Compound & Symmetry & Case & Functional & Remark & Result & experiment \\
\hline
intermetallic VRhPt & #63 & - & r²SCAN & - & ρ$_{calc}$ 13.92 g/cm³; decomposition energy (negative if stable) 14 meV atom⁻¹; cohesive energy (E$_{coh}$) 5.80 eV per atom; N(E$_{F}$) 0.76 per eV per atom & - \\
Sr$_{2}$HgF$_{6}$ (strontium mercury fluoride) & #71 & - & an optimally tuned hybrid (PBE-based) & - & tuned amount of Fock exchange in the short range 41.3 %; Wannier spread Ω of the orbital used for tuning 0.72 Å² & - \\
CaIn$_{2}$S$_{4}$ (calcium indium sulfide) & #74 & - & HSE & - & computed smallest valence-to-conduction band separation at the same k-point 1.38 eV & CaIn2S4 (Fd-3m): optical gap = 2.03 eV (powder, direct, hydrothermal microspheres, UV-Vis DRS Tauc plot) \\
BaMn$_{2}$CmO$_{6}$ & #123 & - & r²SCAN & - & largest site-resolved magnetic moment 6.63 μB; saturation magnetisation μ_0M_s 0.00 T; spin polarization ratio at the Fermi energy (absolute value) 100 %; ferromagnetic stabilization energy relative to the lowest competing magnetic order -8 meV per magnetic atom & - \\
Ba$_{4}$C$_{2}$CuLiO$_{10}$ & #121 & - & r²SCAN & - & cell volume per atom 14.1 Å3/atom & - \\
FeNa$_{2}$O$_{8}$S$_{2}$ & #15 & - & r²SCAN & - & computed smallest valence-to-conduction band separation at the same k-point 1.26 eV & - \\
Eu3Cu2P2N & R-3m & - & r²SCAN & - & cell volume per atom 18.8 Å3/atom & - \\
LiInI$_{4}$ (lithium indium iodide) & #5 & - & GGA-PBE & - & cell volume per atom 69.2 Å3/atom & LiInI4 (P21/c): volume = 40.04 Å³/atom (diffraction) \\
Sc3US4 & R-3m, No. 166 & - & r2SCAN+rVV10 & the magnetic order is undecided & magnetic moment per atom 0.34 μ_B/atom & - \\
F$_{2}$Ra$_{2}$Te & #164 & - & r2SCANh & - & computed smallest valence-to-conduction band separation at the same k-point 2.77 eV; ρ$_{calc}$ 6.50 g/cm³; decomposition energy (negative if stable) 86 meV atom⁻¹ & - \\
KTe (potassium telluride) & #194 & - & GGA-PBE & - & E$_{f}$ -0.85 eV per atom & - \\
cristobalite-type BO$_{4}$P & #82 & gap: G0W0 & the Bethe-Salpeter equation (on r2SCAN's bands) & - & BSE binding energy of the lowest singlet exciton 1.386 eV; energy of the first bright exciton relative to the lowest singlet exciton 676 meV; energy difference ΔE between the first non-dark singlet state and the lowest singlet state 568 meV; singlet–triplet exchange splitting of the lowest exciton 457.4 meV & - \\
INaSnTe & #123 & - & r2SCANh & - & band gap calculated with the r2SCANh hybrid functional 0.73 eV & - \\
Bi$_{4}$CuCoO$_{8}$ (bismuth copper cobalt oxide) & #81 & - & r²SCAN & - & ρ$_{calc}$ 8.34 g/cm³; decomposition energy (negative if stable) 108 meV atom⁻¹; cohesive energy (E$_{coh}$) 4.02 eV per atom & - \\
RbAuS (rubidium gold sulfide) & #62 & - & r2SCAN+rVV10 & - & shear elastic modulus 5 GPa; Young's modulus 13 GPa & - \\
Br$_{2}$I$_{2}$K$_{2}$Ni & #139 & - & r2SCAN+rVV10 & - & magnetic moment per atom 0.00 μ_B/atom & - \\
ScTiCo2H6 & Amm2 & - & r²SCAN & - & largest site-resolved magnetic moment 1.10 μB; saturation magnetisation μ_0M_s 0.47 T; spin polarization ratio at the Fermi energy (absolute value) 100 %; ferromagnetic stabilization energy relative to the lowest competing magnetic order 15 meV per magnetic atom & - \\
SrCaAu$_{2}$Ge$_{2}$ (strontium calcium gold germanide) & #187 & - & r²SCAN & - & shear elastic modulus 38 GPa; Young's modulus 95 GPa & - \\
tetragonal γ-AlLiO$_{2}$ & - & - & r²SCAN & - & ρ$_{calc}$ 2.63 g/cm³; decomposition energy (negative if stable) 11 meV atom⁻¹; cohesive energy (E$_{coh}$) 5.67 eV per atom & density = 2.55 g/cm³ (γ) \\
CdFeVO$_{5}$ (cadmium iron vanadium oxide) & #15 & - & r2SCAN+U & - & cell volume per atom 12.9 Å3/atom & - \\
Li$_{3}$SrReN$_{3}$ (lithium strontium rhenium nitride) & #148 & - & HSE & - & computed smallest valence-to-conduction band separation at the same k-point 1.90 eV & - \\
beta-Ag$_{2}$Se & - & - & r²SCAN & - & ρ$_{calc}$ 8.11 g/cm³; decomposition energy (negative if stable) -60 meV atom⁻¹; cohesive energy (E$_{coh}$) 2.89 eV per atom; N(E$_{F}$) 0.02 per eV per atom & density = 8 g/cm³, cohesive energy = 2.91 eV per atom (heats of formation) \\
Ca2Zn3SiP2 & P63/mmc & - & HSE & - & computed smallest valence-to-conduction band separation at the same k-point 0.49 eV & - \\
ScCoH$_{4}$ (scandium cobalt hydride) & #63 & - & r²SCAN & - & largest site-resolved magnetic moment 1.01 μB; saturation magnetisation μ_0M_s 0.00 T; spin polarization ratio at the Fermi energy (absolute value) 0.0 %; ferromagnetic stabilization energy relative to the lowest competing magnetic order -60.8 meV per magnetic atom & - \\
BrClMg & #10 & - & HSE06+D3 & - & cell volume per atom 23.6 Å3/atom & - \\
NaCu3S2 & C2/m & - & r2SCAN+rVV10 & - & E$_{f}$ -0.50 eV per atom & - \\
VO$_{2}$ (vanadium oxide) & #14 & - & r2SCAN+U & - & largest site-resolved magnetic moment 0.80 μB; saturation magnetisation μ_0M_s 0.35 T; ferromagnetic stabilization energy relative to the lowest competing magnetic order 14.1 meV per magnetic atom & - \\
Rb$_{2}$Mn$_{3}$SnAs$_{4}$ (rubidium manganese tin arsenide) & #8 & - & r2SCAN+rVV10 & - & ferromagnetic stabilization energy relative to the lowest competing magnetic order -336 meV per magnetic atom & - \\
AsNSr$_{3}$ & #221 & - & GGA-PBE & - & E$_{f}$ -0.87 eV per atom & - \\
LiVF$_{3}$ (lithium vanadium fluoride) & #148 & element: V & PBEsol+U+V (U and V by linear response) & - & largest atomic magnetic moment from PBEsol+U+V 2.25 μB & - \\
NiAuTe2 & P-3m1 & no spin & r²SCAN & - & cell volume per atom 21.5 Å3/atom & - \\
MnO$_{6}$Sb$_{2}$ & #136 & - & r2SCAN+rVV10 & - & cell volume per atom 11.6 Å3/atom & MnO6Sb2 (P321): volume = 11.75 Å³/atom (diffraction) \\